DFT results

At the r²SCAN level, tetragonal MoRh2Cu (No. 139) shows an atomic volume of 13.6 A^3/atom.
At the r²SCAN+rVV10 level, monoclinic RbLi2IBr2 (No. 11) shows an atomic volume of 31.2 A^3/atom.
At the r²SCAN level, monoclinic Sr3In7Ga4 (No. 12) shows an atomic volume of 25.7 A^3/atom.
According to r²SCAN, trigonal NiPd2Sb6 (No. 162) has an atomic volume of 23.2 A^3/atom.
According to r²SCAN, MnPtSi (P-6m2) has an atomic volume of 14.6 A^3/atom.
At the r²SCAN level, tetragonal Pt2AgZn2 (No. 127) shows an atomic volume of 15.5 A^3/atom.
At the r²SCAN+rVV10 level, rhombohedral Rb4BiPu3Se8 (No. 166) shows an atomic volume of 31.7 A^3/atom.
According to r²SCAN, triclinic LaAu5S4 (No. 2) has an atomic volume of 23.5 A^3/atom.
According to r²SCAN, triclinic Tl(SO4)(OH) (No. 1) has an atomic volume of 12.4 A^3/atom.
At the r²SCAN+rVV10 level, C6H4Ag2N4 (P21/c) shows an atomic volume of 10.8 A^3/atom. Measurements on it find a volume of 11.56 Å³/atom (298 K, diffraction).
At the r²SCAN+rVV10 level, La8GaSb5 (I-4) shows an atomic volume of 32.0 A^3/atom.
At the r²SCAN level, triclinic AgAl3 (No. 2) shows an atomic volume of 16.4 A^3/atom.